Within DFT (PBE), orthorhombic ordered Hf₀.₅Zr₀.₅ (Cmmm) (at p = 3 GPa) is found to have a length of lattice vector a of 3.174 Å, a unit cell dimension b of 5.253 Å, a c-axis length of 5.267 Å, a crystal density of 10.20 g/cc, a mean nearest-neighbour (NN) spacing of 3.069 Å and a shortest Hf nearest-neighbour distance of 3.069 Å. tetragonal mercuric telluride (I4̄m2) was studied in DFT (PBEsol), where its V/N equals 26.7 A^3/atom. Experimentally, HgTe (F-43m) has a volume of 33.85 Å³/atom (diffraction). Within WC, trigonal ZrVS₂Se₂ (P3̄m1) (remark: doubtful: it includes the strain energy of another functional's geometry) is found to have a ΔH_f of -1.10 eV/atom. Within DFT (PBEsol), copper (biaxially strained by +2% in the (001) plane) is found to have a crystal density of 9.260 g/cc, a mean nearest-neighbour (NN) spacing of 2.507 Å, a shortest Cu nearest-neighbour distance of 2.507 Å and a largest Cu–ligand distance in the first coordination shell of 2.566 Å. When unstrained Cu (fcc, Fm-3m) is measured, the density is 8.9 g/cm³ (298 K). Dion–Jacobson layered perovskite Nb₂LaCsO₇ (+0.75% uniaxial strain parallel to [001]) was studied in MACE-MPA-0 (machine-learned potential), where its V/N equals 16.3 A^3/atom. Experiment gives unstrained Nb2LaCsO7 (P4/mmm) a volume of 15.49 Å³/atom (296 K, diffraction). orthorhombic TiWSi₂ (Pmc2₁) was studied in PET-OMat-S (machine-learned potential), where its Hill shear modulus equals 91.33 GPa, its isotropic Young's modulus in the Voigt–Reuss–Hill (VRH) scheme equals 235.7 GPa, its Poisson's ratio from the Hill-averaged bulk and shear moduli equals 0.290, its longitudinal wave velocity of the polycrystalline aggregate equals 6.124 km s⁻¹, its transverse sound velocity v_t of the polycrystalline aggregate equals 3.328 km s⁻¹ and its Θ_D (elastic) equals 453.4 K. Within HSE06 hybrid DFT, cubic potassium hexahydridoplatinate(IV) (Fm3̄m) (biaxially strained by +2.4% in the (110) plane) is found to have a calculated min. direct gap of 5.088 eV. trigonal In₂Pd₂AuNi (P3m1) was studied in SevenNet-0 (machine-learned potential), where its Hill shear modulus equals 11.57 GPa, its isotropic Young's modulus in the Voigt–Reuss–Hill (VRH) scheme equals 33.68 GPa, its C11 equals 153.9 GPa, its C12 equals 125.5 GPa, its C13 equals 98.16 GPa and its C33 equals 182.2 GPa.